Calculated properties

At the HSE06 level, Ba₂PI (space group #166) shows a calculated minimum vertical gap between the valence and conduction bands of 1.91 eV.
At the r2SCAN level, SrAg2Ge2 (space group I4/mmm) shows a net magnetic moment μ of 0.00 μB/atom.
At the DD-r²SCANH level, Mg2VN3 (space group Cmc21) shows a calculated energy gap of 3.45 eV.
According to r²SCAN+rVV10, In₂AgSe₃I (space group #8) has a cell volume per atom of 30.4 Å3/atom.
According to r²SCAN+rVV10, Ba₂PBr (space group #166) has an enthalpy of formation of -1.85 eV per atom.
According to r2SCAN, chalcopyrite AgAlSe2 (space group I-42d) has a cell volume per atom of 24.6 Å3/atom. In the lab, it shows a volume of 23.83 Å³/atom (diffraction).
At the r2SCAN level, Ag₂SiS₃ (space group #36) shows a high-frequency dielectric constant ε_∞ (r2SCAN) of 6.09.
According to r2SCAN, wurtzite-derived Mg₂PN₃ has a high-frequency dielectric constant ε_∞ (r2SCAN) of 3.97.
According to the Wannier-Mott model (on r²SCAN's masses and permittivity), Ca₂PI (space group #166) has a Wannier-Mott exciton binding energy of 0.154 eV and a Wannier-Mott exciton radius of 8.6 angstrom.
At the r²SCAN+rVV10 level, antifluorite SnK₂Cl₆ shows a cell volume per atom of 26.8 Å3/atom. Experimentally, it has a volume of 27.45 Å³/atom (diffraction).
According to r²SCAN+rVV10, vacancy-ordered double perovskite Cs2ZrBr6 (space group Fm-3m) has an enthalpy of formation of -1.93 eV per atom. Experimentally, it has a formation enthalpy of -1665 kJ/mol (298 K).
According to r²SCAN+rVV10, BiSr₂Cl (space group #166) has a ρ_calc of 5.03 g/cm³, a decomposition energy (negative if stable) of 135 meV/atom and an atomization energy per atom of 3.66 eV per atom.
According to r2SCAN, BiLiSe₂ (space group #166) has a ρ_calc of 6.39 g/cm³, a decomposition energy (negative if stable) of -14 meV/atom and an atomization energy per atom of 3.05 eV per atom.
According to r²SCAN+rVV10, Ba₂SbI (space group #166) has an enthalpy of formation of -1.67 eV per atom.
According to r²SCAN+rVV10, TiCs₂Cl₆ (space group #225) has a ρ_calc of 3.34 g/cm³, a decomposition energy (negative if stable) of -73 meV/atom and an atomization energy per atom of 3.83 eV per atom. As measured, TiCs2Cl6 (Fm-3m) has a density of 3.28 g/cm³ (298 K).
According to r²SCAN+rVV10, Sr₂SbI (space group #166) has a bulk modulus K of 26 GPa.
According to r2SCAN, chalcopyrite AgAlS2 (space group I-42d) has a cell volume per atom of 21.2 Å3/atom. Measurements on it find a volume of 20.80 Å³/atom (diffraction).
According to r²SCAN with spin-orbit coupling, AgGa2S3I (space group Cm) has a r²SCAN conduction-band-edge Rashba constant of 0.14 eV Å, a r²SCAN single-axis weight of the spin polarisation at the bottom of the conduction band of 71 %, an overall weight of one spin axis in the CB-edge spin texture with the r2SCAN meta-GGA of 71 % and a valley splitting at the valence band maximum (r2SCAN) of 0.000 meV.
According to HSE06, Ca₂SbCl (space group #166) has a calculated energy gap of 1.43 eV.
According to r²SCAN+rVV10, Rb2TiBr6 (space group Fm-3m) has a bulk modulus K of 18 GPa.
According to r²SCAN+rVV10, vacancy-ordered double perovskite TiK₂Cl₆ (space group #225) has a net magnetic moment μ of 0.00 μB/atom.
According to r²SCAN+rVV10, Ca₂SbI (space group #166) has a net magnetic moment μ of 0.00 μB/atom.
At the r2SCAN level, hexagonal Mn5Si3 (space group P63/mcm) shows a ρ_calc of 5.89 g/cm³, a decomposition energy (negative if stable) of -80 meV/atom, an atomization energy per atom of 4.15 eV per atom and a DOS(E_F) of 0.35 per eV per atom. As measured, it has a density of 6.02 g/cm³ (hexagonal, theoretical density).
According to r2SCAN, parkerite-type Bi₂Rh₃Se₂ has an enthalpy of formation of -0.37 eV per atom.